Calculated properties

compound  space group  case  measured  method  remark  result
Ta₆CSb  R3̄, #148  -  -  MACE-MPA-0 (machine-learned potential)  -  formation enthalpy -0.11 eV atom⁻¹
Ba₂GaTaO₆  P4/mmm, #123  -  -  DFT (PBEsol)  -  compression modulus 163 GPa
SnSe2O6  P21/c  -  -  HSE06 hybrid DFT  without LO-TO splitting  highest-frequency Γ mode without LO–TO splitting 922 cm-1
HfZrTi₂As₂  I4mm, #107  -  -  HSE06 hybrid DFT  -  compression modulus 151 GPa
YLuHgO2  I4mm  -  -  optPBE-vdW  -  mean atomic volume 18.4 Å³ per atom
BaMgCu₂  R3m, #160  -  -  WC  -  electronic density of states near the Fermi level (within about 0.2 eV) 0.550 states/eV per atom; Fermi-surface average of v_F 4.677 10⁵ m/s
K3NaMoWO8  P3m1  -0.5% uniaxial strain along [11-20]  -  r2SCAN meta-GGA  -  strain energy per atom 0.064 meV atom⁻¹; longitudinal stress in uniaxial tension (+) or compression (−) -0.214 GPa
TiGe₃O₈  P2/m, #10  -  -  r2SCAN meta-GGA  -  calculated minimum direct band gap 1.864 eV
TiTaMoRu3  P3m1  -  -  SOGGA  -  formation enthalpy -0.22 eV atom⁻¹
L12 TiIr₃  -  under 5 GPa  TiIr3 (Pm-3m) at ambient pressure: volume 14.36 Å³/atom (diffraction)  CHGNet 0.3.0 (machine-learned potential)  -  mean atomic volume 14.4 Å³ per atom
IrSnTe₄  C2/m, #12  -  -  DFT (PBEsol)  -  mean atomic volume 27.1 Å³ per atom
K₃AuI₂  I4/mmm, #139  -  -  HSE06 hybrid DFT  -  electron effective mass 0.62 m_e
HfS₃  P2₁/m, #11  +1% [100] uniaxial strain  -  PET-OMat-S+D3(BJ) (machine-learned potential)  -  lowest optical phonon frequency at Γ (imaginary shown as negative) 64.28 cm-1
Sc2AuIn  P4/mmm  at 1 GPa  -  HSE03  -  calculated energy band gap 0.00 eV
InAl₂GaBAs₅  Cm, #8  under biaxial strain of +3% in the (001) plane, other dimensions fixed  -  HSE06 hybrid DFT  -  mean nearest-neighbor separation 2.370 Å; minimum first-shell distance around Al 2.462 Å; d_max from Al to its first coordination shell 2.552 Å
NiGaAs  F4̄3m, #216  -  -  DFT (PBEsol)  -  second-order elastic constant C44 37.29 GPa; polarization-averaged intraband plasma energy 5.288 eV; product of resistivity and electron mean free path, averaged over directions 12.73 10⁻¹⁶ Ω m²; Poisson's ratio ν_H in the Hill approximation 0.374; aggregate compressional wave velocity V_P 4.754 km s⁻¹; shear sound speed (polycrystalline) 2.135 km s⁻¹